[GGA-PBE] In₂NTe (R-3m, rhombohedral): formation energy = 0.31 eV/atom
[B3LYP] K3PBr6 (Fm-3m): calculated smallest direct gap = 3.750 eV
[HSE03] GaAl₃O₆ (R-3, rhombohedral): calculated smallest direct gap = 6.416 eV [experiment: GaAl3O6 (alloy, R-3c): band gap = 7.88 eV (film, XPS energy-loss onset)]
[GGA-PBEsol] Cs₂KAlI₆ (Fm-3m, cubic): calculated band gap = 1.79 eV
[MACE-MPA-0 (machine-learned potential)] antiperovskite Fe₃ZnN: lowest optical phonon at the zone centre (negative if imaginary) = 109.7 cm⁻¹
[DFT-LDA] WMo3N4 (P-3m1), -1% uniaxial strain along [1-100]: density of states within about 0.2 eV of the Fermi level = 0.432 states/eV per atom, energy relative to the unstrained cell = 1.695 meV/atom, uniaxial stress, positive in tension = -5.295 GPa
[PET-OMAD-S (machine-learned potential)] CrB-type strontium monosilicide, -1.2% (100) biaxial strain: volume = 26.3 Å³/atom [experiment: unstrained SrSi (Cmcm): volume = 27.64 Å³/atom (diffraction)]
[GGA-PBE] ScFe₆Ge₆ (P6/mmm, hexagonal), [1-100], [11-20] shear strain component = +0.75%: magnetic moment = 0.84 μB/atom
[MACE-MPA-0 (machine-learned potential)] h-ScN (P63/mmc): shear modulus (Hill average) = 77.98 GPa, Young's modulus (Hill average) = 202.5 GPa, Poisson's ratio (Hill average) = 0.298, longitudinal speed of sound in a polycrystal = 8.616 km/s, transverse speed of sound in a polycrystal = 4.617 km/s, elastic Debye temperature = 646.6 K [experiment: ScN (Fm-3m): Debye temperature = 721 K]
[HSE06@PBE] orthorhombic-I HfO2 (Pbca), -1.6% biaxial strain in the (001) plane: calculated band gap = 5.89 eV [experiment: unstrained HfO2 (monoclinic, P21/c): band gap = 5.7 eV]
[WC] Sc2GaN3 (I4/mmm): calculated smallest direct gap = 0.336 eV
[optB86b-vdW] H₄FeMnO₄ (P2/m, monoclinic) (remark: not the ground state; doubtful: the gap is so narrow that the bands may be crossed or inverted): calculated band gap = 0.08 eV
[GGA-PBEsol] B27 titanium monosilicide: density of states within about 0.4 eV of the Fermi level = 0.400 states/eV per atom
[r²SCAN+D3(BJ)] Nb₄S₅Se₃ (P3m1, trigonal), +3% (0001) biaxial strain: energy relative to the unstrained cell = 24.68 meV/atom, mean in-plane stress, positive in tension = 6.168 GPa
[HSE] SnPt₂Se₆, two-dimensional structure, keeping the SnPt₂S₆ lattice: calculated band gap = 1.39 eV
[GGA-PBE] CdS₂ (Pa-3, cubic), keeping the ZnS₂ lattice (remark: without LO-TO splitting): highest zone-center phonon = 541 cm-1
[GGA-PBE] RhAl2Ni (P3m1): volume = 13.9 Å³/atom
[GGA-PBEsol] CuPt-ordered InGaSb₂ (R3m, rhombohedral), at a pressure of 4 GPa: lowest optical phonon at the zone centre (negative if imaginary) = 25.44 cm⁻¹
[PBE+D3(BJ)] SnO2 (P6222), at 6 GPa: calculated band gap = 1.77 eV [experiment: SnO2 (P42/mnm) at ambient pressure: band gap = 3.59 eV]
[PET-OMat-S (machine-learned potential)] MnVP₂ (P-3m1, trigonal): elastic constant C44 = 201.9 GPa, Poisson's ratio (Hill average) = 0.237, longitudinal speed of sound in a polycrystal = 6.974 km/s, transverse speed of sound in a polycrystal = 4.094 km/s, elastic Debye temperature = 577.9 K
[DFT-LDA] Ti₄NbN₅ (R-3m, rhombohedral), +3% axial strain in the [0001] direction: lattice constant a = 2.948 Å, lattice constant c = 37.78 Å, density = 6.210 g/cm³, mean distance to the nearest neighbour = 2.106 Å, shortest distance from Ti to its first shell of neighbours = 2.089 Å, longest distance from Ti to its first shell of neighbours = 2.105 Å
[r²SCAN] LaNiSi₂ (Cmcm, orthorhombic): calculated band gap = 0.00 eV
[SevenNet-0+D3(BJ) (machine-learned potential)] Ga₃AlO₆ (Cm, monoclinic), -1% axial strain in the [001] direction: energy relative to the unstrained cell = 0.653 meV/atom, uniaxial stress, positive in tension = -2.041 GPa
[GGA-PBE] orthorhombic lanthanum lutetium oxide: volume = 15.0 Å³/atom
[GGA-PBEsol] MoP (P63/mmc) (remark: doubtful): density of states at the Fermi level = 0.458 states/eV per atom
[GGA-PBE] MgSbF₅ (P2₁/c, monoclinic), +1.6% (010) biaxial strain: volume = 14.7 Å³/atom
[GW (G₀W₀@PBE)] lithium thiogallate (LiGaS₂) (P3m1, trigonal): calculated band gap = 2.08 eV [experiment: LiGaS2 (Pna21): optical gap = 4.02 eV (at 80 K, from a Tauc plot of absorption, on a single crystal)]
[GGA-PBEsol] Li2TaNbO6 (R3), +1% biaxial strain in the (0001) plane: hole mass (harmonic mean over directions) = 2.101 m_e, energy relative to the unstrained cell = 1.139 meV/atom, mean in-plane stress, positive in tension = 2.196 GPa
[r²SCAN] C40 chromium disilicide (P6₂22, hexagonal): calculated smallest direct gap = 0.787 eV [experiment: smallest direct gap = 0.67 eV (optical absorption)]
[DFT-LDA] Ge₂SbGaTe₅ (P3m1, trigonal), under biaxial strain of -1.5% in the (0001) plane, other dimensions fixed: density of states within about 0.2 eV of the Fermi level = 0.289 states/eV per atom
[GGA-PBE] Lu4AlNbO10 (Cc), -2.4% biaxial strain in the (100) plane (remark: doubtful): hole mass (harmonic mean over directions) = 4.550 m_e, energy relative to the unstrained cell = 7.231 meV/atom
[PBE+D3(BJ)] Cs₂NaAlCl₆ (Fm-3m, cubic), -1% (001) biaxial strain: electron effective mass = 0.44 m_e